compound	symmetry	system	method	remark	result	observed
Cs6As2Se7(001)	P2_1	-	r²SCAN+rVV10	from the mean of two faces 0.6 eV apart; about 0.6 eV more on a face of like energy	semilocal electron affinity 2.09 eV; semilocal ionisation energy 3.41 eV	-
YPt2Sn	P63/mmc	(11-20) surface	DFT (r2SCAN)	-	work function 4.10 eV	-
α-diplatinum silicide(101)	-	-	BEEF-vdW, on RPBE's structures	-	adsorption energy of C by BEEF-vdW 4.05 eV; adsorption energy of CH3 by BEEF-vdW 0.70 eV; adsorption energy of C less that of CH3 by BEEF-vdW 3.35 eV	-
Co2MnN3	R3m	-	DFT (r2SCAN)	-	volume 9.4 Å³ per atom	-
Ti3ZrO8(110)	C2/c	-	the study of adsorption in HSE06 (starting from r²SCAN's structures)	-	adsorption energy of H2O by HSE06 -0.72 eV; adsorption energy of NH3 by HSE06 -0.97 eV; adsorption energy of H2O less that of NH3 by HSE06 0.25 eV	-
Hf2Pb3O10	Pbcn	-	hybrid DFT (HSE06)	-	computed least direct gap 1.80 eV; computed band gap with spin-orbit coupling 1.80 eV	-
Sn5Ca2Te8(201)	P4/mmm	-	r²SCAN+rVV10	-	surface energy 0.35 J/m²	-
RhLa3O7	Cmcm	-	hybrid DFT (HSE06)	-	computed band gap 0.99 eV	-
Re3MnIr4	Pmma	-	DFT (r2SCAN)	-	energy of formation -0.34 eV per atom	-
Cu2Si2O5	Ccc2	-	hybrid DFT (HSE06)	-	computed least direct gap 3.47 eV; density 3.05 g/cm³; energy above competing phases 51 meV/atom	-
BaPdSe2	Cmcm	-	DFT (r2SCAN)	-	volume 28.8 Å³ per atom	-
WNbO4	P-1	-	DFT (r2SCAN)	-	shear modulus 110 GPa; Young's modulus 291 GPa	-
PrScS3	Pnma	-	r²SCAN+rVV10	-	shear modulus 40 GPa; Young's modulus 104 GPa	-
OsTeS	P213	(111) surface	DFT (r2SCAN)	may be polar	surface energy 1.37 J/m²	-
InY3S	Pnma	-	r²SCAN+rVV10	-	volume 25.9 Å³ per atom	-
calcium tetrafluoroborate	P2_1/c	-	DFT (r2SCAN)	-	volume 12.3 Å³ per atom	Ca(BF4)2 (Pbca): volume = 12.56 Å³/atom (diffraction)